Computed values

Hf2GeTe2 [Pnma] was studied in r2SCAN+D4, where its V/N equals 24 A^3/atom.
Li7BiS2 [I41/amd] was studied in r2SCAN+rVV10, where its V/N equals 18 A^3/atom.
Ce<sub>7</sub>Y<sub>2</sub>Pt<sub>2</sub>Pa<sub>2</sub>O<sub>24</sub> [Imm2] was studied in DFT-r2SCAN, where its V/N equals 13 A^3/atom.
Within r2SCAN+D4, LiB8N8 [P3m1] is found to have a V/N of 9 A^3/atom.
In experiments on Lu2Ge2O7 (P41212), the volume is 12.57 Å³/atom (diffraction). Within DFT-HSE06, cubic Lu<sub>2</sub>Ge<sub>2</sub>O<sub>7</sub> is found to have a V/N of 11 A^3/atom.
Zr7N9 [P-31m] was studied in DFT-r2SCAN, where its V/N equals 14 A^3/atom.
Within DFT (LDA), Sc<sub>6</sub>Cu<sub>16</sub>Si<sub>7</sub> [Fm-3m] is found to have a V/N of 13 A^3/atom.
NaSiB6 [Cmce] was studied in r2SCAN+rVV10, where its V/N equals 9 A^3/atom.
Within r2SCAN+rVV10, K2Na2Bi2Si2O7(CO3)2 [C2] is found to have a V/N of 13 A^3/atom.
CaZr<sub>2</sub>N<sub>3</sub> [P-3m1] was studied in DFT-r2SCAN, where its V/N equals 13 A^3/atom.
Within DFT-PBEsol, Ti<sub>2</sub>GaAl<sub>4</sub>Ge [Cmmm] is found to have a V/N of 15 A^3/atom.
Cs<sub>2</sub>Au [P-3m1] was studied in r2SCAN+rVV10, where its V/N equals 65 A^3/atom.
Ni(HCO3)2 [P21/c] was studied in r2SCAN+U, where its V/N equals 9 A^3/atom.
CsTi<sub>3</sub>O<sub>6</sub> [Cmcm] was studied in DFT-r2SCAN, where its V/N equals 16 A^3/atom.
Within r2SCAN+U, HgMnTe<sub>3</sub>O<sub>12</sub> [R-3] is found to have a V/N of 12 A^3/atom.
Within DFT-r2SCAN, TaW<sub>2</sub>As [P4/nmm] is found to have a V/N of 17 A^3/atom.
Within r2SCANh, Zr<sub>2</sub>SnO<sub>5</sub> [P2<sub>1</sub>/c] is found to have a V/N of 13 A^3/atom.
Within DFT-r2SCAN, Ba<sub>3</sub>Nb<sub>2</sub>O<sub>7</sub>(O<sub>2</sub>) [P1] is found to have a V/N of 16 A^3/atom.
Within DFT-r2SCAN, Ta<sub>4</sub>VW<sub>2</sub>SnS<sub>2</sub> [P4/mmm] is found to have a V/N of 18 A^3/atom.
Within DFT-r2SCAN, 2H-AlP is found to have a V/N of 21 A^3/atom.
RbCu3Ni4(P2O6F)(P2O7)3 [P1] was studied in r2SCAN+U, where its V/N equals 12 A^3/atom.
HgBe<sub>7</sub>Te<sub>8</sub> [Pm] was studied in DFT-r2SCAN, where its V/N equals 24 A^3/atom.
Within r2SCAN+rVV10, Sr<sub>3</sub>Cu<sub>2</sub>Sn<sub>2</sub>P<sub>4</sub> [R-3m] is found to have a V/N of 23 A^3/atom.
Measurements on GaPO4 (P3121) find a volume of 12.60 Å³/atom (173 K, diffraction). alpha-GaPO<sub>4</sub> was studied in DFT-HSE06, where its V/N equals 13 A^3/atom.